DFT results

MgNi2GeO5 (No. 74)
functional: r2SCAN+U
magnetic moment: 0.11 μB per atom

NaFeSe2 (sodium iron selenide) (No. 15)
functional: r2SCAN+rVV10
density: 4.10 g/cm³
energy above competing phases: 28 meV/atom
cohesive energy: 3.60 eV/atom

Mn4Rh2Cu2N (manganese rhodium copper nitride) (No. 139)
functional: DFT-r2SCAN
density: 8.40 g/cm³
energy above competing phases: 46 meV/atom
cohesive energy: 4.37 eV/atom
states at Fermi level: 0.42 per eV per atom

NbIrCu (Pnma)
functional: DFT-r2SCAN
bulk modulus: 226 GPa

Ti2OsO6 (titanium osmium oxide) (No. 31)
functional: r2SCAN+U
magnetic moment: 0.00 μB per atom

Cu5FeO4 (copper iron oxide) (No. 5)
functional: DFT-HSE06
largest atomic moment: 3.68 μB
magnetisation: 0.00 T
lead of parallel spins over the best other order: -266 meV per magnetic atom

Bi2SnO4 (bismuth tin oxide) (No. 99)
functional: r2SCAN+rVV10
volume: 17.4 Å³ per atom

NaLiMg3S4 (sodium lithium magnesium sulfide) (No. 156)
functional: r2SCAN+rVV10
formation energy: -1.57 eV per atom

Rb4SeS3 (Cmmm)
functional: r2SCAN+rVV10
magnetic moment: 0.00 μB per atom

Ni2ZrO5 (nickel zirconium oxide) (No. 2)
functional: r2SCAN+U
calculated band gap: 1.18 eV

Mo-Ir-Al compound MoIrAl3 (No. 107)
functional: DFT-r2SCAN
calculated band gap: 0.00 eV

AuInO2 (gold indium oxide) (No. 166)
functional: DFT-r2SCAN
shear modulus: 36 GPa
Young's modulus: 99 GPa

FeRuSi2 (P21)
functional: DFT-r2SCAN
volume: 12.3 Å³ per atom

PtTi2Te4 (P21/m)
functional: r2SCAN+rVV10
volume: 25.0 Å³ per atom

silicon dioxide (SiO2) (No. 230)
functional: r2SCAN0
volume: 14.3 Å³ per atom
experiment: SiO2 (P3121): volume = 12.58 Å³/atom (diffraction)

Zn2BeN2 (P63/mmc)
functional: DFT-HSE06
calculated least direct gap: 0.82 eV

Sc(AsF6)F2 (No. 14)
functional: r2SCAN+rVV10
density: 3.02 g/cm³
energy above competing phases: -1 meV/atom
cohesive energy: 4.50 eV/atom

LiMn2O4 (P4332)
functional: r2SCAN+U
volume: 10.1 Å³ per atom
experiment: LiMn2O4 (Fd-3m): volume = 10.01 Å³/atom (diffraction)

Mn7W2N9 (manganese tungsten nitride) (No. 4)
functional: DFT-r2SCAN
magnetic moment: 0.00 μB per atom

Au2TaF3 (gold tantalum fluoride) (No. 15)
functional: DFT-r2SCAN
density: 10.75 g/cm³
energy above competing phases: 63 meV/atom
cohesive energy: 4.94 eV/atom
states at Fermi level: 0.14 per eV per atom

HgP2 (mercury phosphide) (No. 194)
functional: r2SCAN+rVV10
volume: 22.5 Å³ per atom

MoMn4C2 (molybdenum manganese carbide) (No. 63), (011) surface plane
functional: DFT-r2SCAN
work function: 4.41 eV

InMoO3 (indium molybdenum oxide) (No. 2)
functional: r2SCAN+U
formation energy: -1.84 eV per atom

ordered ZnTe0.6Se0.4 (No. 4)
functional: r2SCAN+rVV10
formation energy: -0.63 eV per atom

NbNi3P3 (niobium nickel phosphide) (No. 11)
functional: r2SCAN+rVV10
density: 6.62 g/cm³
energy above competing phases: 189 meV/atom
cohesive energy: 5.11 eV/atom
states at Fermi level: 0.28 per eV per atom

FeVSiO5 (C2/c)
functional: r2SCAN+U
formation energy: -2.48 eV per atom

SmMoMnGe2 (P4/nmm)
functional: DFT-r2SCAN
formation energy: -0.51 eV per atom

Au2(O2)F6 (P-1)
functional: r2SCAN+rVV10
density: 6.44 g/cm³
energy above competing phases: -4 meV/atom
cohesive energy: 2.80 eV/atom

Na2Se2O7 (No. 2), (012) surface plane
functional: DFT-r2SCAN
surface energy: 0.27 J/m²

YbGeN2 (No. 122)
functional: r2SCAN+rVV10
bulk modulus: 128 GPa

nickel monoxide (NiO) (No. 225)
functional: r2SCAN+U
volume: 9.2 Å³ per atom
experiment: volume = 9.12 Å³/atom (diffraction)

PdSi6 (palladium silicide) (No. 166)
functional: DFT-r2SCAN
volume: 18.4 Å³ per atom